Task: estimate the DFT (LDA) result for hcp aluminium (P63/mmc, No. 194).
Answer: c13 58.17 GPa, c33 120.9 GPa and c44 13.11 GPa

Q: What does GW (G₀W₀@PBE) give for Sb2SSeTe (R3m) (-0.75% biaxial strain in the (0001) plane)?
A: The theoretical minimum vertical band gap is 0.669 eV.

Q: What does DFT-PBEsol give for InAl3O6 (R3, No. 146) (+2% biaxial strain in the (0001) plane) (remark: without LO-TO splitting)?
A: The highest-frequency Γ mode without LO–TO splitting is 674 1/cm.

Q: What does DFT-PBEsol give for a freestanding sheet of Mo2Te3S (+4.8% biaxial strain in its plane)?
A: The lowest zone-center optical phonon frequency (negative if imaginary) is 78.93 1/cm.

Q: What does DFT-PBEsol give for CoNi2Pd (P2/m, No. 10)?
A: The mean bond length between the Pd site and its 12 nearest neighbours is 2.543 angstrom.

Q: What does DFT (LDA) give for TlAlSiO4 (P63, No. 173)?
A: The hole effective mass (harmonic mean over directions) is 1.914 mₑ.

Q: What does rSCAN give for a sheet of WSSe (on the lattice of TiSSe) (remark: doubtful)?
A: The electron affinity is 4.9 eV.

Task: estimate the DFT-PBEsol result for Na5Cl4Br (R-3m, No. 166) (+2.4% biaxial strain in the (11-20) plane, other dimensions held).
Answer: theoretical minimum vertical band gap 3.943 eV

Q: What does DFT-PBE give for CdPbSeTe (Pmm2)?
A: The low-frequency dielectric constant is 13.

Q: What does DFT-PBE give for Cs3RbF4 (Cmmm) (remark: doubtful)?
A: The hole effective mass (harmonic mean over directions) is 2.132 mₑ.

Q: What does SevenNet-0 (machine-learned potential) give for Cd2SeTe (P3m1) (remark: without LO-TO splitting)?
A: The highest-frequency Γ mode without LO–TO splitting is 158 1/cm.

Q: What does SevenNet-l3i5 (machine-learned potential) give for V4CN3 (Pm-3m, No. 221)?
A: The ΔHf is -0.9 eV atom⁻¹.

Task: estimate the rev-vdW-DF2 result for Bi2O3 (Fd-3m) (-0.5% biaxial strain in the (111) plane).
Answer: mean atomic volume 18 Å³ per atom
Measurements on unstrained Bi2O3 (P-421c) find a volume of 16.91 Å³/atom (diffraction).

Task: estimate the DFT-r2SCAN result for BiFeO3 (bismuth iron oxide) (R3c, No. 161) (+2% biaxial strain in the (10-10) plane).
Answer: net magnetization 0.9 μB per atom
Experimentally, BiFeO3 (perovskite) has a saturation moment per atom of 0.01 μB (in a saturating field, 5 K, weak ferromagnetism of canted antiferromagnet, epitaxial film, SQUID magnetometry).

Task: estimate the DFT-PBEsol result for B2 CuZr.
Answer: density 7.650 g/cm^3, nearest-neighbor distance averaged over all atoms 2.794 angstrom, length of lattice vector a 3.227 angstrom and minimum nearest-neighbour distance for Cu 2.794 angstrom
Measurements on it find a = 3.256 Å (reference value quoted for comparison with XRD). Measurements on CuZr (amorphous, metallic glass) find a density of 7.33 g/cm³.

Q: What does DFT-PBE give for HfTiS4 (I41/amd, No. 141) (remark: without LO-TO splitting)?
A: The highest-frequency Γ mode without LO–TO splitting is 477 1/cm.